First-principles data

Experimentally, Fe3Pt (Pm-3m) has a volume of 14.49 Å³/atom (diffraction). Within PET-OMat-S (machine-learned potential), L12-ordered Fe3Pt is found to have a V/N of 13.1 A^3/atom.
rhombohedral Ga2 N1 P1 [R3m, rhombohedral] was studied in DFT (PBEsol), where its density of states within about 0.4 eV of the Fermi energy equals 0.077 states/eV per atom.
Within DFT (PBE), hexagonal osmium [P63/mmc, hexagonal] is found to have a c-axis resistivity scaling figure of merit (ρ_0λ) of 4.313 10⁻¹⁶ Ω m².
rhombohedral ordered MgS0.5Se0.5 [R3m, rhombohedral] was studied in PBE+D3(BJ) (remark: doubtful: it includes the strain energy of another functional's geometry), where its formation enthalpy equals -1.36 eV/atom.
orthorhombic ordered Zr0.5Ti0.5Si [Pmc21, orthorhombic] ((4,4) superlattice) was studied in DFT (PBEsol), where its formation enthalpy equals -0.91 eV/atom.
rhombohedral Pt3 S1 Sn2 Te1 [R3m, rhombohedral] was studied in DFT (PBE), where its V/N equals 22.5 A^3/atom.
Within DFT (r2SCAN), a two-dimensional crystal of S1 Se1 Zr1 (remark: doubtful: it includes the strain energy of another functional's geometry) is found to have a formation enthalpy of -1.67 eV/atom.
trigonal Cr1 Mo1 N2 [P-3m1, trigonal] was studied in DFT (r2SCAN) (remark: doubtful), where its density of states within about 0.4 eV of the Fermi energy equals 0.649 states/eV per atom.
monoclinic C2 Hf2 O2 Sn1 Ti1 [Pm, monoclinic] ((1,1) superlattice) was studied in DFT (r2SCAN), where its density of states within about 0.4 eV of the Fermi energy equals 0.168 states/eV per atom.
orthorhombic Ge1 Si1 Zr1 [Fdd2, orthorhombic] was studied in PET-MAD-S 1.6 (machine-learned potential), where its formation enthalpy equals -0.53 eV/atom.
Within r2SCAN+rVV10, a sheet of MoS2 (two layers, turned 180°, S over S) is found to have an ionization potential (IP) of 5.88 eV.
trigonal Co1 Cu2 Ni2 Pt1 [P3m1, trigonal] ((1,1) superlattice) was studied in EAM (force field), where its elastic stiffness constant C44 equals 51.23 GPa.